DFT results

Experimentally, SSeW (P3m1) has an optical gap of 1.89 eV (film, 1 layer, 4 K, reflectance contrast and photoluminescence). Calculations on SSeW in Cm with GFN1-xTB (tight binding) yield a theoretical band gap of 1.53 eV.
Calculations on Cd₃MgO₄ in P3m1 (ε = +1% along [0001], all other strain components zero) with HSE06@PBE yield a theoretical direct band gap of 1.435 eV.
Experimentally, OSn (P4/nmm) has a volume of 18.13 Å³/atom (296 K, diffraction). Calculations on OSn in Cmce (Cmca starting structure) with PBE+D3(BJ) yield a cell volume per atom of 17.6 Å3/atom.
With MACE-MPA-0 (machine-learned potential), we obtain for Si₂Sn in I4̄m2 an isotropic shear modulus μ (Hill approximation) of 29.60 GPa, a Hill Young's modulus E_H of 77.98 GPa, a single-crystal elastic constant C11 of 111.8 GPa, a single-crystal elastic constant C12 of 41.35 GPa, a single-crystal elastic constant C13 of 57.24 GPa and a single-crystal elastic constant C33 of 105.4 GPa.
Calculations on a 2D slab of MoS₂Se₂Ta (both in-plane lattice constants changed by +0.5%) with DFT (PBEsol) yield a density of states within about 0.2 eV of the Fermi energy of 0.403 states/eV per atom, a strain energy E_s of 0.595 meV per atom and a mean normal membrane stress (tension positive) of 0.712 N/m.
Calculations on AlLa₂O₆Sc in P4/mmm with r2SCAN meta-GGA yield an electron effective mass m* of 0.59 m_e.
Calculations on PbSnTe₂ in R3̄m with DFT (PBEsol) yield a theoretical direct band gap of 0.243 eV.
Calculations on AuCoSe₄ in P2₁/c ((001) in-plane biaxial strain of +2%) with DFT (PBE) yield a density of states within about 0.4 eV of the Fermi energy of 0.543 states/eV per atom, a strain energy E_s of 5.869 meV per atom and an average in-plane stress (tensile positive) of 2.362 GPa.
Calculations on Co6ZnGeC2 in P4/mmm with revPBE yield a density of states within about 0.2 eV of the Fermi energy of 0.577 states/eV per atom.
Calculations on NbP in I4₁md with PET-MAD-S 1.6+D3(BJ) (machine-learned potential) yield a cell volume per atom of 15.7 Å3/atom.
Calculations on hcp Fe with DFT (PBE) yield a single-crystal elastic constant C13 of 148.5 GPa, a single-crystal elastic constant C33 of 611.4 GPa and a single-crystal elastic constant C44 of 170.7 GPa.
With DFT (PBEsol), we obtain for S₂SeTe₃Zn₆ in P31m ((0001) in-plane biaxial strain of -1.6%) a strain energy E_s of 4.662 meV per atom and an average in-plane stress (tensile positive) of -1.995 GPa.
Calculations on a 2D slab of Bi₂GeSe₂Te₂ with DFT (PBE) yield a theoretical direct band gap of 0.602 eV.
With DFT (PBEsol), we obtain for AgCo in P6̄m2 ((112̄0) in-plane biaxial strain of -1%) a cell volume per atom of 13.6 Å3/atom.
Calculations on Mo₃S₆Se₂Ta in P3m1 ((0001) in-plane biaxial strain of -4.5%) with PBE+D3(BJ) yield a lattice parameter along the a axis of 3.075 Å, a lattice constant c of 24.74 Å, a D_calc of 6.713 g/cm3, a mean nearest-neighbour distance of 2.410 Å, a shortest Mo–X distance (X in the first shell) of 2.373 Å and a distance from Mo to its farthest first-shell neighbor of 2.505 Å.
With RPBE, we obtain for Co₉NbTa₂ in P3̄m1 a density of states within about 0.4 eV of the Fermi energy of 1.047 states/eV per atom.